Benchmark for C5H4ClNO2 (P21/c)

Volume
- lab: 11.13 Å³/atom (90 K, diffraction)
- lab: 11.56 Å³/atom (298 K, diffraction)
- lab: 11.40 Å³/atom (293 K, diffraction)
- calculated, r2SCAN+rVV10: 10.66 Å³/atom